{"formula": "orthorhombic rubidium iron titanium oxide RbFeTi2O6", "sg": "Immm", "xc": "r2SCAN", "density [g/cm³]": 3.96, "cohesive energy [eV/atom]": 5.92}
{"formula": "hexagonal calcium copper phosphide CaCuP", "sg": "P63/mmc", "xc": "r2SCAN+rVV10", "density [g/cm³]": 4.11, "energy above competing phases [meV/atom]": -125, "cohesive energy [eV/atom]": 4.30}
{"formula": "BiAu3S3", "sg": "R3c", "xc": "r2SCAN+D4", "calculated band gap [eV]": 1.31}
{"formula": "orthorhombic sodium chromium chloride Na2CrCl4", "sg": "Pbam", "xc": "PBE", "volume [Å³ per atom]": 23.4, "experiment": "Na2CrCl4 (P21/c): volume = 22.69 Å³/atom (diffraction)"}
{"formula": "trigonal lithium chromium vanadium telluride LiCrVTe3", "sg": "P-31m", "xc": "r2SCAN+rVV10", "largest atomic moment [μB]": 3.24, "magnetisation [T]": 0.26, "size of the spin polarisation at Fermi level [%]": 82, "lead of parallel spins over the best other order [meV per magnetic atom]": -24}
{"formula": "KMoN2F4", "sg": "Cm", "xc": "r2SCAN+U", "largest atomic moment [μB]": 0.65, "magnetisation [T]": 0.00, "lead of parallel spins over the best other order [meV per magnetic atom]": -6}
{"formula": "EuCuSF", "sg": "P4/nmm", "xc": "r2SCAN", "density [g/cm³]": 6.78, "energy above competing phases [meV/atom]": 56, "cohesive energy [eV/atom]": 4.73}
{"formula": "HfTaGe", "sg": "P4/nmm", "xc": "PBE", "volume [Å³ per atom]": 18.5}
{"formula": "Rb2DyCuSe3", "sg": "R-3m", "xc": "HSE06", "remark": "4f levels left out", "calculated least direct gap [eV]": 1.64}
{"formula": "rhombohedral B6 K2 P1 Si1", "sg": "R-3m", "xc": "r2SCAN+rVV10", "net moment [μB per atom]": 0.00}
{"formula": "monoclinic Cu3 F2 Mn2 O4", "sg": "C2/m", "xc": "r2SCAN", "calculated band gap [eV]": 0.07}
{"formula": "tetragonal praseodymium iron germanide Pr6Fe13Ge", "sg": "I4/mcm", "xc": "r2SCAN", "density [g/cm³]": 7.11, "energy above competing phases [meV/atom]": 32, "states at Fermi level [per eV per atom]": 0.74}
{"formula": "hexagonal H1 Ho1 O2", "sg": "P63mc", "xc": "HSE06", "remark": "4f levels left out", "calculated band gap [eV]": 5.87}
{"formula": "CaZn", "sg": "Pm-3m", "xc": "r2SCAN+rVV10", "density [g/cm³]": 3.65, "cohesive energy [eV/atom]": 2.17, "states at Fermi level [per eV per atom]": 0.595, "experiment": "CaZn (CrB type, Cmcm): density = 3.23 g/cm³ (X-ray density, X-ray diffraction)"}
{"formula": "triclinic As3 Cl2 K1 O4", "sg": "P1", "xc": "r2SCANh", "calculated band gap [eV]": 4.97}
{"formula": "hexagonal thallium barium lutetium fluoride TlBaLuF6", "sg": "P-6", "xc": "HSE06", "calculated least direct gap [eV]": 4.64}
{"formula": "Rb3Co4O8", "sg": "P1", "xc": "r2SCAN+U", "largest atomic moment [μB]": 2.88, "magnetisation [T]": 0.05, "lead of parallel spins over the best other order [meV per magnetic atom]": -338.2}
{"formula": "tetragonal rubidium strontium bromide Rb2SrBr4", "sg": "I4/mmm", "xc": "r2SCAN+rVV10", "energy of formation [eV per atom]": -2.11}
{"formula": "tetragonal silver barium gallium telluride Ag2BaGaTe4", "sg": "I-42m", "xc": "r2SCAN", "shear modulus [GPa]": 14, "Young's modulus [GPa]": 38}
{"formula": "tetragonal In1 P1 S4", "sg": "I-4", "xc": "r2SCAN", "net moment [μB per atom]": 0.00}
{"formula": "1T-VSe2", "sg": "P-3m1", "xc": "r2SCAN+rVV10", "volume [Å³ per atom]": 20.5}
{"formula": "monoclinic lanthanum ruthenium chloride La10Ru5Cl4", "sg": "C2/m", "xc": "r2SCAN+rVV10", "volume [Å³ per atom]": 28.7}
{"formula": "tetragonal Na-Ba-Cd compound NaBa2Cd6", "sg": "I41/amd", "xc": "r2SCAN", "density [g/cm³]": 6.21, "cohesive energy [eV/atom]": 1.55, "states at Fermi level [per eV per atom]": 0.59}
{"formula": "triclinic Cd1 O7 S1 Se1", "sg": "P-1", "xc": "r2SCAN", "net moment [μB per atom]": 0.00}
{"formula": "hexagonal iron nickel phosphide FeNiP", "sg": "P-62m", "xc": "PBE", "largest atomic moment [μB]": 0.92, "magnetisation [T]": 0.38, "size of the spin polarisation at Fermi level [%]": 74, "lead of parallel spins over the best other order [meV per magnetic atom]": 20}
{"formula": "monoclinic Cu2 Si1 Te3", "sg": "C2", "xc": "r2SCAN", "volume [Å³ per atom]": 26.0}
{"formula": "triclinic B1 C3 N3 Sr2", "sg": "P-1", "xc": "r2SCAN", "calculated least direct gap [eV]": 1.53}
{"formula": "hexagonal lanthanum iridium germanide LaIr3Ge2", "sg": "P6/mmm", "xc": "r2SCAN", "density [g/cm³]": 13.46, "energy above competing phases [meV/atom]": 0, "cohesive energy [eV/atom]": 6.23, "states at Fermi level [per eV per atom]": 0.22}
{"formula": "Ba2P2Se6", "sg": "P21/c", "xc": "r2SCAN+rVV10", "energy of formation [eV per atom]": -1.22}
{"formula": "monoclinic sodium iron oxide Na5Fe3O8", "sg": "C2/m", "xc": "r2SCAN+U", "density [g/cm³]": 3.99}
{"formula": "tetragonal Be1 Cl4 Fe2 S1", "sg": "I41/amd", "xc": "a study of an altermagnet's splitting in HSE06 (with r2SCAN+U's k-mesh correction)", "mean altermagnetic splitting in HSE06 [eV]": 0.060}
{"formula": "tetragonal Cd1 Ge1 Li2 O4", "sg": "I-42m", "xc": "r2SCANh", "volume [Å³ per atom]": 11.3, "experiment": "Cd1 Ge1 Li2 O4 (Pmn21): volume = 11.65 Å³/atom (diffraction)"}